Calculated properties

r2SCAN+rVV10 gives hexagonal MnTe<sub>2</sub> (P6<sub>3</sub>/mmc) (remark: not the ground state; doubtful; without LO-TO splitting) a top zone-centre optical mode of 226 cm-1. As measured, MnTe2 (Pa-3) has a highest zone-centre phonon of 183 cm⁻¹ (single crystal, polarised Raman scattering).
vdW-DF3-opt1 predicts that monoclinic Sn<sub>2</sub>HfF<sub>8</sub> (C2/m) has a formation energy from the elements of -3.07 eV/atom.
DFT (r2SCAN) gives hexagonal TaRu<sub>2</sub> (P-6m2) a DOS near E<sub>F</sub> (about ±0.2 eV) of 0.987 states/eV per atom, an orientationally averaged unscreened plasma frequency of 5.700 eV, a free-carrier plasma energy in the ab plane of 6.551 eV, an ω<sub>p</sub> ∥ c of 3.409 eV, an orientation-averaged ρλ product of 8.062 10⁻¹⁶ Ω m² and a resistivity–mean free path product in the basal plane of 6.239 10⁻¹⁶ Ω m².
N12-SX gives cubic ordered Ba<sub>0.25</sub>Sr<sub>0.75</sub>O (Pm-3m) (under 8 GPa pressure) a theoretical energy band gap of 3.77 eV.
hybrid DFT (HSE06) gives trigonal YHf<sub>2</sub>N<sub>3</sub> (P-3m1) (remark: doubtful: it includes the strain energy of another functional's geometry) a formation energy from the elements of -1.82 eV/atom.
BEEF-vdW predicts that HfRu2Ga (Immm) has a theoretical energy band gap of 0.00 eV.
DFT-LDA gives ZnInAlO4 (Imma) (remark: doubtful: it includes the strain energy of another functional's geometry) a formation energy from the elements of -2.28 eV/atom.
DFT (r2SCAN) predicts that monoclinic Ag<sub>2</sub>AlBTe<sub>2</sub>Se<sub>2</sub> (C2) (remark: doubtful) has a directional harmonic mean hole mass ⟨1/m<sub>h</sub>*⟩⁻¹ of 0.711 mₑ.
DFT (PBEsol) gives monoclinic La<sub>4</sub>N<sub>2</sub>O<sub>3</sub> (C2/m) (remark: without LO-TO splitting) a top zone-centre optical mode of 569 cm-1.
MACE-MPA-0 (machine-learned potential) gives trigonal InGaBP<sub>3</sub> (P3m1) a cell volume per atom of 19.4 A^3/atom.
MACE-MPA-0 (machine-learned potential) gives tetragonal Nb<sub>2</sub>MoZn (P4/mmm) a cell volume per atom of 16.5 A^3/atom.
DFT (r2SCAN) gives cubic HfCo<sub>3</sub> (Pm-3m) (at the lattice parameters of HfIr<sub>3</sub>) a magnetic moment per atom of 0.76 μ_B/atom. Measurements on unstrained HfCo3 (C15, Fd-3m) find a saturation moment per atom of 0.09 μB.